[r²SCAN+rVV10] delafossite CuInO2 in R-3m: E_f = -1.4 eV/atom
[r²SCAN+rVV10] hexagonal SnZr₆Te₂ in P-62m, no. 189, no spin: E_f = -0.6 eV/atom
[r2SCAN] trigonal Cd₅Mg₃SbN in P3m1, no. 156: E_f = -0.3 eV/atom
[r2SCAN] Fe2Co in P-3m1: E_f = -0.1 eV/atom
[r2SCAN] tetragonal Pd₆ZrY in P4/mmm, no. 123: E_f = -0.9 eV/atom
[r2SCAN] cubic Ru₂MnTa in Fm-3m, no. 225: E_f = -0.4 eV/atom
[HSE06] sulvanite TaCu₃Te₄: E_f = -0.4 eV/atom
[rev-vdW-DF2] cubic CF₄ in I-43m, no. 217: E_f = -1.9 eV/atom
[HSE06+D3] tetragonal Ga₂TeS₄ in I4/m, no. 87: E_f = -0.6 eV/atom
[r²SCAN+rVV10] hexagonal InCu in P6/mmm, no. 191: E_f = -0.1 eV/atom
[r²SCAN+U] Pb8Ti8O23 in Pm: E_f = -2.5 eV/atom
[r²SCAN+rVV10] triclinic In₃SnP₃F₁₈Cl₂ in P1, no. 1: E_f = -2.5 eV/atom
[r2SCAN] ScHf5N5 in C2/m: E_f = -1.8 eV/atom
[r2SCAN] hexagonal Pt₃V in P6₃/mmc, no. 194: E_f = -0.5 eV/atom; vs measured: Pt3V (I4/mmm): formation enthalpy -110 kJ/mol, or -0.284 eV/atom (direct synthesis calorimetry at 1473 K)
[r2SCAN] monoclinic Zn₁₂N₁₂H₂₄ClF₁₁ in Cm, no. 8: E_f = -1.0 eV/atom
[r²SCAN+rVV10] rhombohedral HfCa₂N₂ in R-3m, no. 166: E_f = -1.4 eV/atom
[r2SCAN] Ta3NbO6F6 in Pm: E_f = -3.2 eV/atom
[r²SCAN+rVV10] tetragonal SnLa₂S₄ in I-42d, no. 122: E_f = -1.9 eV/atom
[r2SCAN] tetragonal Au₂Zn₂CuAgSi₂Te₈ in P-4, no. 81: E_f = -0.2 eV/atom
[r²SCAN+rVV10] tetragonal ZnAg₂SiTe₄ in I-4, no. 82: E_f = -0.2 eV/atom
[HSE06] cubic NbK₂SbO₆ in Fm-3m, no. 225: E_f = -2.1 eV/atom
[r²SCAN+U] orthorhombic CoK₃O₄ in Fmm2, no. 42: E_f = -1.3 eV/atom
[r2SCAN] hexagonal Nb₆RbS₈ in P-6, no. 174: E_f = -1.4 eV/atom
[optB86b-vdW] rhombohedral PbGe₂As₂ in R-3m, no. 166: E_f = 0.0 eV/atom
[HSE06] orthorhombic Cu₂Cs₂GeSe₄ in Ibam, no. 72: E_f = -0.8 eV/atom
[r2SCAN] monoclinic OsSi₂S₂ in P2₁/c, no. 14: E_f = -0.3 eV/atom
[r2SCAN] trigonal Ir₂BaP₂ in P3₂21, no. 154: E_f = -1.0 eV/atom
[r2SCAN] rhombohedral Ni₃Co₄Fe in R-3m, no. 166: E_f = 0.0 eV/atom
[r2SCAN] KSe3 in C2/m: E_f = -0.5 eV/atom
[r2SCAN] ZrNbN in P4/nmm: E_f = -1.3 eV/atom
[r²SCAN+rVV10] CsSbP2S6 in P3: E_f = -0.6 eV/atom
[r²SCAN+rVV10] orthorhombic ZnCd₂Tl₂S₄ in Ibam, no. 72: E_f = -0.6 eV/atom